B₃P₂As (space group Pmm2, #25), at 4 GPa; vdW-DF3-opt1; theoretical VBM–CBM gap 1.07 eV
C₃H₃BrN₂O₃ (space group P2₁/m, #11), biaxially strained by +0.5% in the (001) plane; HISS; theoretical VBM–CBM gap 4.71 eV
Co₄NiCu (space group P6̄, #174); GGA-PBEsol; theoretical VBM–CBM gap 0.00 eV
Fe₆SnGe (space group P4/mmm, #123), lattice parameters set to Fe₆GaGe values; GAM; theoretical VBM–CBM gap 0.00 eV
MgAuAs (space group P63/mmc), on the lattice of MgAuP; GGA-PBEsol; theoretical VBM–CBM gap 0.00 eV
MnBPb (space group P2₁/m, #11), parallel magnetic moments; HSE12s; theoretical VBM–CBM gap 0.00 eV
MgCd₅Se₆ (space group P6̄2m, #189); HSE; theoretical VBM–CBM gap 1.28 eV
Hf₄CoGa (space group P4/mcc, #124); HISS+SOC; theoretical VBM–CBM gap 0.00 eV
Ir₃Co (space group I4/mmm, #139); HSE; theoretical VBM–CBM gap 0.00 eV
NaSnSb (space group P6₃mc, #186), lattice parameters set to NaGeSb values; mTASK; theoretical VBM–CBM gap 0.93 eV
Nb₂Co₃Cu (space group R3̄m, #166), biaxially strained by +1% in the (101̄0) plane; HSE; theoretical VBM–CBM gap 0.00 eV
AuIn₃As₂S₂ (space group P4̄m2, #115); BEEF-vdW; theoretical VBM–CBM gap 0.00 eV
Ca₄Mg₂As₂BiSb (space group Cm, #8); r²SCAN; theoretical VBM–CBM gap 1.26 eV
cubic Laves phase ZrFe₂, lattice parameters set to NpFe₂ values; HISS; theoretical VBM–CBM gap 0.00 eV
MgHF (space group Cmmm, #65); HSE; theoretical VBM–CBM gap 5.49 eV
In4Ga2AlP7 (space group R3m); SCAN+rVV10; theoretical VBM–CBM gap 1.02 eV
SrSn5Te6 (space group C2/m); r2SCANh; theoretical VBM–CBM gap 0.90 eV
3R-Lu₂CCl₂, +2% strain along the [11̄00] axis, no transverse cell relaxation; HSE06+D3(BJ); theoretical VBM–CBM gap 1.73 eV
PdPbS (space group Pca2₁, #29), lattice parameters set to PdSnS values; GGA-PBEsol; theoretical VBM–CBM gap 0.00 eV
Cu4Ge2Se3S3 (space group Pm); SCAN; theoretical VBM–CBM gap 0.00 eV
Nb₇Ru (space group Im3̄m, #229); HISS; theoretical VBM–CBM gap 0.00 eV
Cs2LiCoF6 (space group P-3m1); AM05; theoretical VBM–CBM gap 0.00 eV
NaAuSe (space group Cmcm, #63); HSEsol; theoretical VBM–CBM gap 2.63 eV
InSeS (space group P21/c); M06; theoretical VBM–CBM gap 2.62 eV
PdAg4Zn4 (space group I4/mmm); HSE; theoretical VBM–CBM gap 0.00 eV
B11 TiAu (space group P4/nmm, #129); LDA+SOC; theoretical VBM–CBM gap 0.00 eV
ZrCuAl (space group Imma, #74), -1.5% axial strain in the [010] direction; r²SCAN; theoretical VBM–CBM gap 0.00 eV
TiWB2 (space group Amm2); v2-sregTM; theoretical VBM–CBM gap 0.00 eV
4H-SnS₂, -2% axial strain in the [112̄0] direction; DD-r2SCANH; theoretical VBM–CBM gap 2.43 eV [measured: unstrained SnS2 (4-layer polytype, P63mc): band gap = 2.22 eV (optical absorption)]
SnTe (space group F4̄3m, #216); HSE; theoretical VBM–CBM gap 0.35 eV [measured: SnTe (NaCl type, Fm-3m): band gap = 0.18 eV (300 K)]
NiN₄H₆O₄ (space group C2/m, #12), at 2 GPa; rev-vdW-DF2; theoretical VBM–CBM gap 1.47 eV
WO₃ (space group Pbcn, #60); GGA-PBEsol; theoretical VBM–CBM gap 1.39 eV [measured: WO3 (P21/c): band gap = 2.6 eV (bulk)]